Computed values

With r2SCAN+rVV10, we obtain for PdScTe3 (P-6m2) (no spin) a V/N of 27 A^3/atom.
With r2SCAN+U, we obtain for ScCr2W2O3F9 (R32) an elastic shear modulus of 19 GPa and a modulus of elasticity of 52 GPa.
Calculations on KBaTaReO6 (F-43m) with HSE06 yield a net spin moment of 0.0 μB per atom.
Calculations on OsSbO4 (P2_1/m) with HSE06 yield a theoretical direct gap Eg^dir of 1.88 eV.
With r²SCAN, we obtain for Zr6ZnO (P-1) a ρ_calc of 6.67 g/cm^3, a decomposition energy (negative if stable) of 80 meV per atom, an atomisation energy per atom of 5.57 eV atom⁻¹ and a N(EF) of 0.61 per eV per atom.
Calculations on AlCO4 (P-1) with r2SCAN+rVV10 yield a V/N of 13 A^3/atom.
Calculations on Mg3(BO3)(CO3)(OH) (P-1) with HSE06 yield a net spin moment of 0.0 μB per atom.
Calculations on Sr2ScO3Cl (P4/nmm) (pH: 7) with a Pourbaix diagram (r2SCAN+rVV10, with tabulated energies of ions and oxides) yield a thermodynamic driving force for aqueous decomposition at pH 7 and a potential of 1.23 V of 0.47 eV atom⁻¹, a dissolved plus gaseous atom fraction on an O- and H-free basis (pH = 7, E = 1.23 V) of 75 % and a volume of oxygen-bearing solid decomposition products relative to the original volume at 1.23 V and pH 7 of 0.3.
Calculations on the (010) surface of Nb7O8 (Cmmm) with r²SCAN yield a surface energy of 0.6 J m⁻².
With r2SCAN+rVV10, we obtain for CoBTe3 (P21) a theoretical band gap of 0.0 eV.
Calculations on Na4CdO3 (Imm2) with r2SCAN+rVV10 yield a formation energy of -1.4 eV atom⁻¹.
Calculations on Si3As16 (I-42d) with r²SCAN yield a V/N of 50 A^3/atom.
Calculations on Fe5Co3Ni2 (P2/m) with r²SCAN yield a net spin moment of 2.2 μB per atom.
With r²SCAN, we obtain for iron trigallide (FeGa3) (P2/c) an elastic shear modulus of 19 GPa and a modulus of elasticity of 52 GPa.
Calculations on Cu2OsTaO6 (R-3) with r2SCANh yield a largest site-resolved magnetic moment of 1.25 μB, a magnetization of 0.00 T and a ferromagnetic stabilization energy relative to the lowest competing magnetic order of -74 meV per magnetic atom.
With r2SCAN+U, we obtain for Li36Ni9Ge2O31 (C2) a formation energy of -1.8 eV atom⁻¹.